Computed values

r2SCAN+rVV10 predicts that Se₄WZr (space group P3, #143) has a heat of formation of -1.0 eV per atom.
r2SCAN+rVV10 gives CuSb2 (space group Pnnm) a heat of formation of 0.1 eV per atom.
DFT-r2SCAN gives CuGe₃ (space group P-3m1, #164) a heat of formation of 0.0 eV per atom.
DFT-r2SCAN gives Ca3SiSe5 (space group Pbcm) a heat of formation of -1.7 eV per atom.
r2SCAN+rVV10 predicts that BiCs₅H₂ (space group Cmmm, #65) has a heat of formation of -0.4 eV per atom.
r2SCAN+rVV10 predicts that CuTaF8 (space group P-1) has a heat of formation of -2.8 eV per atom.
r2SCAN+U predicts that yttrium iron garnet (Y₃Fe₅O₁₂) has a heat of formation of -2.6 eV per atom. When it is measured, the formation enthalpy is -4980 kJ/mol (cubic garnet, powder, 298 K, oxide melt drop solution calorimetry).
DFT-r2SCAN gives NbO₃Sc (space group Cmc2₁, #36) a heat of formation of -3.2 eV per atom.
r2SCAN+rVV10 gives HfLaSe₅Y (space group P2₁/c, #14) a heat of formation of -2.0 eV per atom.
r2SCAN+rVV10 gives Se₆SiZr₂ (space group P-3m1, #164) a heat of formation of -1.1 eV per atom.
r2SCAN+rVV10 predicts that AgAs₂Mn₅ (space group Amm2, #38) has a heat of formation of -0.2 eV per atom.
r2SCAN+rVV10 gives MgCoSb2 (space group Pnma) a heat of formation of -0.1 eV per atom.
r2SCAN+U predicts that CoF₅Tl (space group C2/c, #15) has a heat of formation of -2.1 eV per atom.
DFT-HSE06 predicts that GdFeO3-type lanthanum titanium trioxide has a heat of formation of -3.4 eV per atom.
DFT-r2SCAN predicts that Si₃Ti (space group Cmcm, #63) has a heat of formation of -0.3 eV per atom.
DFT-r2SCAN predicts that Fe₆SbSr (space group P-1, #2) has a heat of formation of -0.2 eV per atom.
r2SCAN+U predicts that FeAlBO4 (space group Pnma) has a heat of formation of -2.6 eV per atom.
r2SCAN+rVV10 predicts that Ru₂Te₆Ti (space group Pnnm, #58) (no spin) has a heat of formation of -0.4 eV per atom.
DFT-r2SCAN predicts that LaMnNi₂ (space group Cmcm, #63) has a heat of formation of -0.2 eV per atom.
DFT-r2SCAN gives Hf₇Si (space group P2₁/m, #11) a heat of formation of -0.2 eV per atom.
DFT-r2SCAN predicts that 6H-perovskite Ba₃BiIr₂O₉ has a heat of formation of -1.9 eV per atom.
DFT-r2SCAN predicts that calcium silicon nitride (space group I-42d, #122) has a heat of formation of -1.4 eV per atom.
DFT-r2SCAN predicts that Ga₂Mn₅Ni₅ (space group Amm2, #38) has a heat of formation of -0.3 eV per atom.
r2SCANh predicts that iodine(V) oxide (space group P2₁/c, #14) has a heat of formation of -0.2 eV per atom. Measurements on I2O5 (P21/c) find a formation enthalpy of -158.1 kJ/mol.